Simulation summary

CuCo₂Pd (No. 99) by DFT (PBE) => volume 12 Å³/atom
Fe₃CoMn₃ (No. 8), (100) plane strained biaxially by +1% by DFT (r2SCAN) (remark: doubtful) => volume 10 Å³/atom
cubic perovskite KPbBr₃ by DFT (PBEsol) => volume 40 Å³/atom
Fe₄Co₅Ni (No. 123), uniaxial [100] strain of +1.5% by PET-OMat-S (machine-learned potential) => volume 11 Å³/atom
LuScAl₂O₆ (No. 155) by SevenNet-0 (machine-learned potential) => volume 10 Å³/atom
Pt₄SiHf₃ (No. 6) by DFT (PBEsol) => volume 17 Å³/atom
MgCd2Zn2O5 (R3m) by DFT (PBE) => volume 14 Å³/atom
ordered W₀.₂₅Mo₀.₇₅ (No. 10) by DFT (PBEsol) => volume 15 Å³/atom
GeSi2 (P3m1) by PET-OMat-S (machine-learned potential) => volume 21 Å³/atom
bcc Ta by AM05 => volume 18 Å³/atom; vs expt.: volume = 18.01 Å³/atom (diffraction)
Pb₃Ge (No. 12) by SevenNet-0 (machine-learned potential) => volume 29 Å³/atom
Sn₂GeC (No. 24), (001) plane strained biaxially by +1.2% by PET-OMAD-S (machine-learned potential) => volume 21 Å³/atom
Cu2SnS3 (Cc), +2% biaxial strain in the (001) plane by PET-OMat-S (machine-learned potential) => volume 21 Å³/atom; vs expt.: unstrained Cu2SnS3 (Cc): volume = 20.11 Å³/atom (diffraction)
Co₆Pd₁₄Bi₇ (No. 148) by DFT (PBE) => volume 18 Å³/atom
ordered InP₀.₂Sb₀.₈ (No. 160) by DFT (LDA) => volume 32 Å³/atom
Y₃AlO₆ (No. 8), (001) plane strained biaxially by +2.4% by DFT (PBEsol) => volume 14 Å³/atom
Ca₂ZrSnO₆ (No. 225) by DFT (PBEsol) => volume 13 Å³/atom
epsilon-Fe2N-type W₂C by DFT (r2SCAN) => volume 13 Å³/atom
ordered Ta₀.₅Nb₀.₅Co₂ (No. 187) by DFT (PBEsol) => volume 12 Å³/atom
PtNiGe₂ (No. 31), uniaxial [010] strain of -3% by DFT (PBEsol) => volume 15 Å³/atom
ZrPtS₄ (No. 10) by PBE+D3(BJ) => volume 20 Å³/atom
ordered Si₀.₅Ge₀.₅ (No. 44) by PET-OMat-S (machine-learned potential) => volume 23 Å³/atom
PtPdSi (No. 38) by PET-MAD-S 1.6 (machine-learned potential) => volume 14 Å³/atom
high quartz (SiO₂), uniaxial [11̄00] strain of +1.5% by MACE-MPA-0 (machine-learned potential) => volume 14 Å³/atom; vs expt.: unstrained SiO2 (P6222): volume = 13.23 Å³/atom (diffraction)